First-principles data

Stillinger-Weber (force field) predicts that CdZn2STe2 (space group I-4m2) (+1.5% uniaxial strain along [001]) has a softest optical mode frequency at q = 0 (negative if unstable) of 70.39 cm⁻¹.

SCAN+rVV10 predicts that Ba2YAlO5 (space group Imma) (remark: doubtful) has a hole effective mass mh* harmonically averaged over directions of 0.828 mₑ.

HSE06 gives Pb2Hg2S3Se (space group R-3m) a V/N of 24.1 Å³ per atom.

B3PW91 gives Sc2InN3 (space group Immm) (at 5 GPa) a calculated electronic band gap of 2.57 eV.

PBEsol gives MgRh2O6 (space group P-31m) (remark: without LO-TO splitting) a highest optical phonon frequency at Γ of 587 cm⁻¹.

r2SCAN gives TlInCd2F4Cl2 (space group I4mm) (at 2 GPa) a calculated minimum direct energy gap of 2.743 eV.

vdW-DF2 predicts that Ba4AgAs (space group P2/m) has a heat of formation of -0.51 eV/atom.

r2SCAN predicts that Au3Ag2In (space group P-6m2) (+2.25% [11-20]/[0001] shear strain) has a softest optical mode frequency at q = 0 (negative if unstable) of 28.55 cm⁻¹.

vdW-DF-C09 predicts that ScZr3Ge2 (space group P-4m2) has a DOS near EF (about ±0.2 eV) of 0.815 states/eV per atom.

LDA gives CsNa2I3 (space group P-3m1) a calculated electronic band gap of 3.47 eV.

PET-MAD-S 1.6 (machine-learned potential) gives Na2InYIBr5 (space group P1) a softest optical mode frequency at q = 0 (negative if unstable) of 34.99 cm⁻¹.

HSE06 gives Ba4H4ICl3 (space group I4mm) a calculated minimum direct energy gap of 4.318 eV.

HSE06 predicts that ZrAuCu4 (space group F-43m) (-0.8% (111) biaxial strain) has a DOS near EF (about ±0.2 eV) of 0.412 states/eV per atom, a strain energy per atom of 1.632 meV/atom and a mean in-plane stress (negative in compression) of -2.332 GPa.

In the lab, unstrained ZnSe (P63mc) shows a volume of 22.39 Å³/atom (diffraction). PBEsol+D3(BJ) gives wurtzite ZnSe (space group P63mc) (-1.5% biaxial strain in the (10-10) plane) a V/N of 21.3 Å³ per atom.

As measured, unstrained TiN (rock-salt (B1), Fm-3m) has a band gap of 0 eV (a metal, no gap). LAK predicts that rock salt titanium mononitride (space group Fm-3m) (-2% (111) biaxial strain) has a calculated electronic band gap of 0.00 eV.

PBEsol gives NaLiAg2HfS4 (space group P-42m) (+1% (001) biaxial strain) (remark: without LO-TO splitting) a highest optical phonon frequency at Γ of 432 cm⁻¹.